First-principles data

Formula	Space group	Case	Method	Remark	Result	measured
antifluorite Mg₂Pb	-	geometry optimized with r2SCAN	PBE0	-	calculated Eg (direct) 1.16 eV	-
cubic BaZrO₃	Pm-3m	-	r2SCANh	-	mean atomic volume 15 A^3/atom	volume = 14.73 Å³/atom (diffraction)
B1 NaF	-	-	HSE06	-	mean atomic volume 13 A^3/atom	volume = 12.44 Å³/atom (303 K, diffraction)
NiSO4·H2O	C2/c	-	PBE	-	spin contribution to the Ni magnetic moment 1.60 μ_B	-
demicheleite-(Br) (BiSBr)	Pnma	-	r2SCAN	-	lattice parameter a 8.369 Å; cell length b 4.084 Å; lattice parameter c 10.134 Å	a = 8.02, b = 4.01, c = 9.7 Å (diffraction, on the paper's own axes)
monoclinic Na₂In₂GeSe₆	Cc	-	r2SCAN	-	lattice parameter a 12.728 Å; cell length b 8.281 Å; lattice parameter c 12.948 Å; crystallographic angle β 108.53 degrees	-
tetragonal PdSe	P4₂/mbc	-	HSEsol	-	mean atomic volume 19 A^3/atom	volume = 19.50 Å³/atom (153 K, diffraction)
γ-TiAl	P4/mmm	-	optB88-vdW	-	bulk modulus 115 GPa	TiAl (γ, P4/mmm): bulk modulus = 111 GPa
Tl2CdSnSe4	I-42m	on the r2SCAN+rVV10 structure	G0W0 and the Wannier-Mott model, for the lowest exciton, which may be dark or indirect	with the binding by the Wannier–Mott model	calculated optical (excitonic) gap 1.52 eV	band gap = 1.39 eV (optical)
calcite CaCO3	R-3c	-	vdW-DF-cx	-	heat of formation -2.4 eV per atom	formation enthalpy = -1207.6 kJ/mol (298 K)
spinel MnV₂O₄	-	-	revPBE+D3	D3 may have made this false	spin contribution to the Mn magnetic moment 3.66 μ_B; spin contribution to the V magnetic moment 1.37 μ_B	ordered moment = 4.2 μB (for Mn, roughly, at 5 K, by neutron diffraction, on a powder), ordered moment = 1.3 μB (for V, roughly, at 5 K, by neutron diffraction, on a powder)
zircon-type LuVO₄	I4₁/amd	-	r2SCAN	-	atomization energy per atom 6.64 eV per atom	-
Sr2CuO2Br2	I4/mmm	-	HSE06	of the electrons alone, at long wavelengths	index of refraction 1.90; birefringence 0.180	-
Cu3Mg(OH)6Cl2	P-3m1	-	r2SCAN+rVV10	-	mean atomic volume 11 A^3/atom	volume = 10.88 Å³/atom (293 K, diffraction)
delta-Ni₂Si	-	-	RPBE	-	bulk modulus 177 GPa	bulk modulus = 147 GPa (Pbnm, third-order Birch-Murnaghan fit to 75 GPa, X-ray diffraction)
bcc Cr	-	-	vdW-DF-cx	-	elastic stiffness constant C33 491 GPa; elastic stiffness constant C44 102 GPa; elastic stiffness constant C66 102 GPa	C44 = 100.8 GPa (single crystal, 300 K)
monoclinic KCu₃S₂	C2/m	-	HSEsol	-	mean atomic volume 18 A^3/atom	volume = 18.23 Å³/atom (diffraction)
tetragonal Ru₂Ge₃	P-4c2	-	optB86b-vdW	-	calculated band gap 0.4 eV	band gap = 0.34 eV (tetragonal (high-temperature), high-temperature phase, from resistivity, resistivity vs temperature)
C40 TaSi₂	P6₄22	-	LDA	-	heat of formation -0.6 eV per atom	formation enthalpy = -0.403 eV/atom (298 K)
alpha-NbO2	I41/a	-	vdW-DF2	-	bulk modulus 197 GPa	bulk modulus = 230 GPa (distorted rutile (alpha), powder, equation of state from x-ray diffraction)
trigonal CaI₂	P-3m1	-	optB88-vdW	-	mean atomic volume 40 A^3/atom	-
orthorhombic BaFe₂Se₃	Pnma	-	r2SCAN+rVV10	-	heat of formation -1.1 eV per atom	-
IrSe2	Pnma	-	PBE0	-	calculated band gap 1.4 eV	optical gap = 1.0 eV (300 K, direct, approximate)
Sr4V2O4(Se2O5)(SeO3)4	Fdd2	-	revPBE	it relaxed far from the starting structure	heat of formation -1.7 eV per atom	-
hexagonal CeCo₃B₂	P6/mmm	-	r2SCAN	-	mean atomic volume 11 A^3/atom	volume = 11.23 Å³/atom (diffraction)
monoclinic KEuSiS₄	P2₁	-	PBE	-	magnetization M 0.9 μB per atom	-
cubic NaI	Fm-3m	-	PET-OMat (a learned potential that was trained on PBE), at its own relaxed structure and not DFT's	-	mean atomic volume 35 A^3/atom	volume = 33.90 Å³/atom (diffraction)
TlAsS2	P21/c	on the r2SCAN+rVV10 structure	PBEsol-1/2	-	calculated band gap 2.4 eV	band gap = 1.8 eV (lorandite)
rock-salt EuTe	-	-	optB88-vdW	-	longitudinal velocity of sound 3.23 km s⁻¹; transverse speed of sound 1.92 km s⁻¹; Debye temperature θD 188 K	Debye temperature = 189 K (single crystal, from elastic constants, from ultrasonic elastic constants at 77.6 K)
orthorhombic InI	Cmcm	-	PBE	-	mean atomic volume 39 A^3/atom	volume = 37.35 Å³/atom (diffraction)
CsCl-type TlBr	-	-	r2SCAN+rVV10	-	total (electronic + ionic) dielectric constant 36	static permittivity = 30.3 (298 K, 10^3 to 10^7 Hz)
cubic KB₆	Pm-3m	-	B3LYP	-	lattice parameter a 4.220 Å	a = 4.232 Å